Cs3Y2Br9 (R-3c): calculated and measured properties

Volume: calculated: r2SCAN+rVV10 36.04 Å³/atom | experiment: 37.16 Å³/atom (diffraction)